Computed values

ZrTa3Nb4 (P4/mmm, #123) by DFT (r2SCAN) → mean atomic volume 19 A^3/atom
ScInW2O8 (P-3m1), at 2 GPa by MACE-MPA-0 (machine-learned potential) → mean atomic volume 18 A^3/atom
ZrNbSi2 (P21/m) by HISS → mean atomic volume 16 A^3/atom
MgHgGe2P4 (I-4, #82) by hybrid DFT (HSE06) → mean atomic volume 22 A^3/atom
Zn2Al3GaO8 (R-3m, #166) by MACE-MPA-0 (machine-learned potential) → mean atomic volume 10 A^3/atom
Nb5Ti (C2/m, #12) by PET-OMAD-S (machine-learned potential) → mean atomic volume 17 A^3/atom
Cs2AgCl (Cmcm) by DFT (PBEsol) → mean atomic volume 42 A^3/atom
CaMo2O5 (P2_1/m, #11), under biaxial strain of +1.5% in the (100) plane by hybrid DFT (HSE06) (remark: doubtful: the cell isn't fully relaxed) → mean atomic volume 13 A^3/atom
Si2GeSn (Fmm2, #42) by OFR2 → mean atomic volume 25 A^3/atom
NiVF6 (R-3, #148) by BEEF-vdW (remark: not the ground state) → mean atomic volume 13 A^3/atom
Hf2S (P63/mmc), -1.5% biaxial strain in the (0001) plane by DFT (PBEsol) → mean atomic volume 19 A^3/atom
In2AlGaSe6 (P1, #1), at a pressure of 6 GPa by PET-OMAD-S+D3(BJ) (machine-learned potential) → mean atomic volume 22 A^3/atom
YIrNiP2 (I-4m2) by OFR2 → mean atomic volume 15 A^3/atom
K2Li4BiSb (Pmm2), -0.75% uniaxial strain along [001] by hybrid DFT (HSE06) → mean atomic volume 28 A^3/atom
molybdenum dinitride (MoN2) (P6_3/mmc, #194), -2.4% [11-20] uniaxial strain by PET-OMAD-S (machine-learned potential) → mean atomic volume 9 A^3/atom
Ba2SrO3 (Immm, #71), +1.5% [010] uniaxial strain by rigid-ion Morse (force field) → mean atomic volume 20 A^3/atom
CaBi2ZrO6 (R3, #146) by MACE-MPA-0 (machine-learned potential) → mean atomic volume 16 A^3/atom
IrSn (Cmcm, #63) by BEEF-vdW → mean atomic volume 20 A^3/atom [observed: IrSn (P63/mmc): volume = 19.05 Å³/atom (diffraction)]
Ga6P4AsSb (P3m1, #156) by PET-OMAD-S (machine-learned potential) → mean atomic volume 22 A^3/atom
Rb2TiCl6 (P-3m1) by PET-OMat-S (machine-learned potential) → mean atomic volume 30 A^3/atom [observed: Rb2TiCl6 (Fm-3m): volume = 27.13 Å³/atom (diffraction)]
LaMnSi3 (I4mm, #107) by PET-OMat-S (machine-learned potential) → mean atomic volume 18 A^3/atom
MgGa2Te4 (P-42m, #111) by DFT (r2SCAN) → mean atomic volume 32 A^3/atom
Zn4Se3Te (Cm) by Stillinger-Weber (force field) → mean atomic volume 24 A^3/atom
Ag3AuS2 (R-3m, #166) by MS1 → mean atomic volume 26 A^3/atom [observed: Ag3AuS2 (P4132): volume = 19.13 Å³/atom (diffraction)]